Simulation summary

tetragonal PbAgSeBr (P4/nmm)
functional: DFT-HSE06
remark: doubtful: it includes the strain energy of another functional's geometry
formation energy: -0.23 eV/atom

1T-TiS2 (P-3m1), +2% uniaxial strain along [0001]
functional: sX-LDA
theoretical band gap: 0.41 eV
experiment: unstrained TiS2 (P-3m1): band gap = 0.2 eV (approximate, degenerate semiconductor)

trigonal NiCo2TiSi5 (P3m1)
functional: DFT-r2SCAN
volume: 13.2 Å³/atom

trigonal Bi2Sb4SeTe8 (P3m1), +4.5% shear strain between [1-100] and [11-20]
functional: PBE0
theoretical smallest direct gap: 0.909 eV

ZnGa4As4S (R3m)
functional: PET-OMAD-S (machine-learned potential)
bulk modulus: 65 GPa

MgHg6S7 (R3m)
functional: DFT-HSE06
volume: 25.6 Å³/atom

Ta4Pd (I4/m), at 7.5 GPa
functional: BEEF-vdW
volume: 17.2 Å³/atom

trigonal In2CuAg2Pd (P3m1), on the lattice of NiAg2CuIn2
functional: SOGGA
density of states within about 0.2 eV of the Fermi level: 0.249 states/eV per atom

RuGaCl6 (R-3)
functional: DFT-r2SCAN
shear modulus (Hill average): 30.00 GPa
Young's modulus (Hill average): 73.74 GPa
elastic constant C11: 74.51 GPa
elastic constant C12: 18.24 GPa
elastic constant C13: 33.34 GPa
elastic constant C33: 99.18 GPa

monoclinic HoNaO2 (C2/m), P2/m order with 50% unlike pairs
functional: DFT-PBEsol
largest spin moment on one atom: 3.833 μB
energy relative to the R-3m order: -0.036 meV/atom

tetragonal Sr3Ge2O7 (I4/mmm), +3% uniaxial strain along [110]
functional: DFT-r2SCAN
mean transverse strain: -0.548 %

tetragonal Al9NiRu2Ta4 (P4mm), -1.5% biaxial strain in the (001) plane
functional: DFT-r2SCAN
density of states within about 0.4 eV of the Fermi level: 0.623 states/eV per atom
energy relative to the unstrained cell: 4.014 meV/atom
mean in-plane stress, positive in tension: -2.890 GPa

rhombohedral Cr2VAl2N5 (R3m)
functional: DFT-PBEsol
remark: doubtful
density: 5.440 g/cm³
mean distance to the nearest neighbour: 2.005 Å
lattice constant a: 2.907 Å
lattice constant c: 34.90 Å
mean distance from the Al site to its 6 nearest neighbours: 2.029 Å

orthorhombic Co2Ru3Ni (Amm2), +1.5% biaxial strain in the (100) plane
functional: DFT-r2SCAN
lattice constant a: 4.106 Å
lattice constant b: 2.669 Å
lattice constant c: 13.70 Å
density: 10.61 g/cm³
mean distance to the nearest neighbour: 2.551 Å
shortest distance from Ru to its first shell of neighbours: 2.547 Å

L12 Fe3Pt (Pm-3m), -0.5% biaxial strain in the (111) plane
functional: DFT-r2SCAN
theoretical band gap: 0.00 eV

Y3Ni2MnAl3 (P-62m), spins up-up-down
functional: DFT (LDA)
largest spin moment on one atom: 1.920 μB

Bi2Ge2S7 (C2/m)
functional: MN15
theoretical smallest direct gap: 3.101 eV
median energy of the optical transitions: 6.334 eV

orthorhombic NiPt2Rh3Fe2 (Pmm2)
functional: MACE-MPA-0 (machine-learned potential)
shear modulus (Hill average): 94.56 GPa
Young's modulus (Hill average): 247.4 GPa
Poisson's ratio (Hill average): 0.308
longitudinal speed of sound in a polycrystal: 5.112 km/s
transverse speed of sound in a polycrystal: 2.691 km/s
elastic Debye temperature: 373.3 K

tetragonal PdIr (I4_1/amd), on the lattice of IrNi
functional: DFT-r2SCAN
elastic constant C13: 456.9 GPa
elastic constant C33: 801.7 GPa
elastic constant C44: 259.1 GPa
Poisson's ratio (Hill average): 0.332
longitudinal speed of sound in a polycrystal: 6.624 km/s
transverse speed of sound in a polycrystal: 3.320 km/s

rhombohedral Fe3Pt2Mn3 (R-3m), at 1.5 GPa
functional: PBEsol+DMFT
remark: not the ground state
largest lasting moment of a d shell in the paramagnet: 3.293 μB
largest instantaneous moment of a d shell: 3.510 μB

orthorhombic ordered GeS0.75Te0.25 (Amm2)
functional: DFT-HSE06
theoretical smallest direct gap: 0.565 eV

monoclinic ordered Hf0.25Ti0.75Si0.5Ge0.5 (Pm), +0.5% uniaxial strain along [001]
functional: PET-MAD-S 1.6 (machine-learned potential)
energy relative to the unstrained cell: 0.202 meV/atom
uniaxial stress, positive in tension: 0.800 GPa

orthorhombic IrCoTa2Ge2 (Pmc2_1), +2.4% biaxial strain in the (100) plane, other dimensions held
functional: DFT-r2SCAN
mean distance to the nearest neighbour: 2.509 Å
shortest distance from Ta to its first shell of neighbours: 2.682 Å
longest distance from Ta to its first shell of neighbours: 3.462 Å

CuNi5Al2 (I4/mmm)
functional: DFT-PBEsol
remark: without LO-TO splitting
highest zone-center phonon frequency: 353 cm-1

hexagonal ordered Hf0.75Ti0.25P (P-6m2), P-6m2 order with 0% unlike pairs
functional: PBEsol+DMFT
largest lasting moment of a d shell in the paramagnet: 0.111 μB
largest instantaneous moment of a d shell: 1.601 μB
mass enhancement of the quasiparticles: 1.067

cubic Co4IrTa (F-43m), -1.5% biaxial strain in the (001) plane
functional: MACE-MPA-0 (machine-learned potential)
energy relative to the unstrained cell: 7.384 meV/atom
mean in-plane stress, positive in tension: -6.460 GPa

cubic YSi2 (Fm-3m)
functional: PET-MAD-S 1.6 (machine-learned potential)
volume: 24.2 Å³/atom
experiment: YSi2 (P6/mmm): volume = 17.53 Å³/atom (diffraction)

triclinic C18H16N2O4 (P-1)
functional: HSE06+D3
remark: doubtful
mean electron effective mass: 2.96 m_e

orthorhombic Ga6AsP5 (C222)
functional: DFT-PBEsol
volume: 20.5 Å³/atom

tetragonal CSi7 (P-4m2)
functional: DFT (LDA)
density of states within about 0.2 eV of the Fermi level: 0.047 states/eV per atom

rhombohedral Sn2AuPd3Sb6 (R-3)
functional: BEEF-vdW
formation energy: -0.20 eV/atom

Mn4Fe2InGa (Pmmm), on the lattice of Mn4Fe2AlGa
functional: DFT-PBEsol
mean distance to the nearest neighbour: 2.433 Å
mean distance from the In site to its 12 nearest neighbours: 2.601 Å